First-principles data

Calculations on ferberite (FeO$_4$W) (at the r2SCAN+U geometry) with mTASK yield a theoretical energy gap of 0.66 eV. With optB88-vdW, we obtain for rock-salt LiCl [Fm-3m] a zone-center transverse-optic mode frequency ω$_{TO}$ of 194 cm⁻¹. As measured, LiCl (Fm-3m) has a zone-centre TO phonon of 191 cm⁻¹ (infrared reflectivity oscillator fit). Calculations on Cs2In2(Te4O10)(TeO3)2 [P-1] with vdW-DF2 yield a unit-cell edge length a of 5.983 angstrom, a b-axis length of 7.950 angstrom, a unit-cell parameter c of 11.646 angstrom, a lattice angle α of 80.43 deg, an angle between the a and c axes of 89.31 deg and a γ of 68.35 deg. Calculations on InNaTe$_2$ [#140] with BLYP yield a unit-cell edge length a of 8.737 angstrom and a unit-cell parameter c of 7.496 angstrom. Experimentally, InNaTe2 (I4/mcm) has a = 8.33, c = 7.27 Å (diffraction). With HSE06, we obtain for hexagonal AlCe$_3$ a m$_{spin}$(Ce) of 1.20 μ_B. With HISS, we obtain for Cs$_2$P$_2$Se$_6$Sn [#14] (using the r2SCAN-rVV10 relaxed structure) a theoretical direct band gap of 3.04 eV. Measurements on it find a band gap of 2.06 eV (monoclinic). With r2SCANh, we obtain for Ni$_2$Si [#62] a unit-cell edge length a of 5.012 angstrom, a b-axis length of 3.650 angstrom and a unit-cell parameter c of 6.940 angstrom. Experimentally, Ni2Si (Pnma) has a = 4.992, b = 3.741, c = 7.061 Å (on the paper's own axes). Calculations on orthorhombic SiP [Cmc21] with vdW-DF-cx yield a unit-cell edge length a of 3.516 angstrom, a b-axis length of 20.510 angstrom and a unit-cell parameter c of 13.411 angstrom. Experiment gives it a = 3.526, b = 20.563, c = 13.666 Å (293 K, diffraction, on the paper's own axes). With PET-OMat (a learned potential that was trained on PBE), at its own relaxed structure and not DFT's, we obtain for B11 AgTi [#129] a formation energy per atom of -0.06 eV atom⁻¹. As measured, AgTi (P4/nmm) has a formation enthalpy of -3.199 kJ/mol, or -0.01658 eV/atom (powder, direct synthesis calorimetry). With AM05, we obtain for tetragonal MoO$_4$Sr (remark: without LO-TO splitting) a highest optical phonon frequency at Γ of 887 cm⁻¹. As measured, it has a highest zone-centre phonon of 888 cm⁻¹ (spontaneous Raman). With r2SCAN, we obtain for tetragonal Mn$_2$Sb [#129] a formation energy per atom of -0.17 eV atom⁻¹. In experiments on it, the formation enthalpy is -7.8 kcal/mol, or -0.113 eV/atom (298 K). With r2SCAN0, we obtain for AgAuTe$_4$ [#13] a unit-cell edge length a of 9.000 angstrom, a b-axis length of 4.696 angstrom, a unit-cell parameter c of 10.133 angstrom and an angle between the a and c axes of 123.74 deg. In experiments on it, b = 4.478 Å (X-ray structure refinement, on the paper's own axes).